TPSS gives AlBN2 (P-4m2, No. 115) (sheared by +3% between the [001] and [100] axes) a computed band gap of 2.65 eV.
HSE06@PBE predicts that MgIn2S4 (Fd-3m) has a computed smallest valence-to-conduction band gap at the same k-point of 2.702 eV.
rSCAN predicts that NaSbSe2 (R-3m, No. 166) has a mean atomic volume of 25.8 Å³ per atom.
GGA-PBE predicts that NaCl-type hafnium carbide has a mean atomic volume of 12.6 Å³ per atom.
LDA (VWN) gives ZnSiN2 (P3m1) (at 4.5 GPa) a computed smallest valence-to-conduction band gap at the same k-point of 0.966 eV.
GW (G₀W₀@PBE) gives InB3N4 (P-43m) (+0.75% biaxial strain in the (001) plane) a computed smallest valence-to-conduction band gap at the same k-point of 4.421 eV.
LDA predicts that rock-salt CsF (Fm-3m) (-3% biaxial strain in the (001) plane) has a computed smallest valence-to-conduction band gap at the same k-point of 5.167 eV.
In experiments on La (Fm-3m), the C11 is 34.5 GPa (fcc, single crystal, 298 K, metastable fcc phase), the C12 is 20.4 GPa (fcc, single crystal, 298 K, metastable fcc phase), the C44 is 18 GPa (fcc) and the Poisson's ratio is 0.28 (fcc, polycrystal, derived from measured elastic moduli). In experiments on La (dhcp, P63/mmc), the shear modulus is 14.9 GPa. In experiments on La (hexagonal, P63/mmc), the Young's modulus is 37 GPa. PET-OMAD-S (machine-learned potential) gives fcc La (Fm-3m) a Voigt–Reuss–Hill shear modulus of 1.61 GPa, a Hill Young's modulus E_H of 4.74 GPa, a single-crystal elastic constant C11 of 30.51 GPa, a single-crystal elastic constant C12 of 26.47 GPa, a single-crystal elastic constant C44 of 1.39 GPa and a Poisson's ratio (Hill) of 0.472.
GGA-PBE gives SrSn2Sb2 (P-3m1, No. 164) an electronic density of states near the Fermi level (within about 0.2 eV) of 0.519 states/eV per atom.
GGA-PBE predicts that V3HfCN3 (P4mm) (remark: doubtful: it includes the strain energy of another functional's geometry) has a ΔH_f of -0.98 eV atom⁻¹.
Experimentally, YRu2Si2 (I4/mmm) has a = 4.158, c = 9.546 Å (ThCr2Si2-type body-centered tetragonal, quoted experimental structure). GGA-PBEsol gives YRu2Si2 (I4/mmm, No. 139) a D_calc of 7.091 g/cm³, a mean nearest-neighbor separation of 2.514 Å, an a-axis lattice constant of 4.137 Å, a cell parameter along the c axis of 9.502 Å and an average distance from the Y site to its 18 nearest neighbors of 3.203 Å.
GW (G₀W₀@PBE) predicts that cesium dichloroiodide (R-3m, No. 166) has a computed smallest valence-to-conduction band gap at the same k-point of 4.789 eV.
When unstrained TiN (Fm-3m) is measured, the volume is 9.49 Å³/atom (diffraction). GGA-PBEsol predicts that rocksalt titanium nitride (Fm-3m, No. 225) (-2% uniaxial strain parallel to [111]) has a mean atomic volume of 9.2 Å³ per atom.
GGA-PBEsol predicts that AlB2-type niobium diboride (+1% uniaxial strain parallel to [11-20]) (remark: without LO-TO splitting) has a maximum zone-center phonon frequency (no LO-TO splitting) of 803 cm^-1.
GGA-PBEsol predicts that HfNbCN (P3m1) has an electronic density of states near the Fermi level (within about 0.2 eV) of 0.177 states/eV per atom, an average band velocity magnitude at E_F of 4.819 10⁵ m/s, a Voigt–Reuss–Hill shear modulus of 164.9 GPa, a Hill Young's modulus E_H of 415.9 GPa, a single-crystal elastic constant C11 of 550.6 GPa and a single-crystal elastic constant C12 of 171.8 GPa.
r²SCAN gives Ti2Ag (I4/mmm, No. 139) (+3% biaxial strain parallel to (001)) a computed band gap of 0.00 eV.
In experiments on CuCl (F-43m), the band gap is 3.4 eV (sphalerite, 4.2 K, direct). LDA predicts that nantokite (copper(I) chloride) has a computed smallest valence-to-conduction band gap at the same k-point of 0.620 eV.
GGA-PBEsol gives fluorite-type lanthanum dihydride (Fm-3m, No. 225) (P = 2.5 GPa) an EPC constant λ of 0.197 and an electronic MFP λ_e (T = 300 K) of 10.87 nm.
When unstrained Si (4-layer polytype, P63/mmc) is measured, the band gap is 1.2 eV (optical transmission). GW (G₀W₀@PBE) gives hexagonal diamond silicon (sheared by +0.75% between the [1-100] and [11-20] axes) a computed band gap of 0.81 eV.
Measurements on ZnSe (F-43m) find a volume of 22.55 Å³/atom (diffraction). PET-OMAD-S (machine-learned potential) gives sphalerite zinc selenide a mean atomic volume of 22.4 Å³ per atom.
LDA gives ordered Ga0.5Al0.5N (R-3m, No. 166) a mean atomic volume of 8.6 Å³ per atom.
GGA-PBE predicts that ordered Mg0.25Zn0.75O (Cm, No. 8) has a ΔH_f of -1.72 eV atom⁻¹.
GGA-PBEsol predicts that Si2N (P4_2/mnm, No. 136) has a computed band gap of 0.00 eV.
GGA-PBE predicts that Ca2ZnN2 (I4/mmm) has a wavenumber of the lowest-lying optical phonon at the Brillouin zone centre (negative if imaginary) of 156.4 cm^-1.